First-principles data

| Compound | Space group | System | Method | Remark | Top optical phonon [cm-1] | lab value |
|---|---|---|---|---|---|---|
| ZnCdCa₂Se₄ | No. 38 | - | DFT-r2SCAN | without LO-TO splitting | 237 | - |
| SrB₂PtO₆ | No. 148 | biaxial ε_∥ = +3%, (112̄0) plane | DFT-r2SCAN | without LO-TO splitting | 1267 | - |
| ordered Sn₀.₇₅Ge₀.₂₅O₂ | No. 115 | biaxial ε_∥ = +1%, (110) plane | DFT-r2SCAN | without LO-TO splitting | 787 | - |
| Ni₂B | No. 140 | uniaxial [001] strain of -1.2% | DFT-HSE06 | without LO-TO splitting | 461 | - |
| HgZn₂CdSeTe₃ | No. 8 | - | DFT-HSE06 | without LO-TO splitting | 180 | - |
| GaIn₄As₄Sb | No. 119 | under biaxial strain of +1.5% in the (001) plane, other dimensions fixed | DFT-r2SCAN | without LO-TO splitting | 230 | - |
| Ba₃Sb₂O₈ | No. 166 | biaxial ε_∥ = -2.4%, (0001) plane | DFT-PBEsol | without LO-TO splitting | 751 | - |
| Mg3CdO4 | P-43m | - | DFT-PBEsol | without LO-TO splitting | 520 | - |
| AlGaO₃ | No. 11 | lattice fixed to that of ScAlO₃ | DFT (LDA) | without LO-TO splitting | 746 | - |
| cubic NO₂ | - | - | DFT (LDA) | without LO-TO splitting | 1877 | highest zone-centre phonon = 1724 cm⁻¹ (Raman) |
| NbNiCuAl | P-6m2 | - | DFT-PBEsol | without LO-TO splitting | 372 | - |
| RbSbTe2 | R-3m | - | DFT-PBEsol | without LO-TO splitting | 154 | - |
| Ag₂MgGeS₄ | No. 121 | - | DFT-r2SCAN | without LO-TO splitting | 371 | - |
| Ca2IrGaN | P4/mmm | - | DFT-r2SCAN | without LO-TO splitting | 820 | - |
| ordered RbBr₀.₇₅I₀.₂₅ | No. 65 | - | DFT-r2SCAN | without LO-TO splitting | 96 | - |
| Ir₃CoW₂ | No. 166 | - | DFT-PBEsol | not the ground state; without LO-TO splitting | 380 | - |
| Ca₂NI | No. 194 | at 0.5 gigapascals | DFT-r2SCAN | without LO-TO splitting | 473 | - |
| ordered ZnS₀.₂₅Te₀.₇₅ | No. 38 | - | DFT-HSE06 | without LO-TO splitting | 261 | - |
| TiGeO₄ | No. 119 | - | DFT-PBEsol | without LO-TO splitting | 743 | - |
| CdLiPO₄ | No. 82 | - | DFT-r2SCAN | without LO-TO splitting | 1019 | - |
| MoN | No. 194 | uniaxial [0001] strain of +0.5% | DFT-PBEsol | without LO-TO splitting | 605 | - |
| r-BN | R3m | at 3 GPa | GFN1-xTB (tight binding) | without LO-TO splitting | 1269 | BN (rhombohedral, ABC stacking, R3m) at ambient pressure: highest zone-centre phonon = 1366 cm⁻¹ (powder, Raman spectroscopy) |
| CdAg₂SiSSe₃ | No. 8 | biaxial ε_∥ = +1%, (001) plane | SevenNet-0 (machine-learned potential) | without LO-TO splitting | 434 | - |
| CdPo | No. 216 | - | DFT-PBEsol | without LO-TO splitting | 124 | - |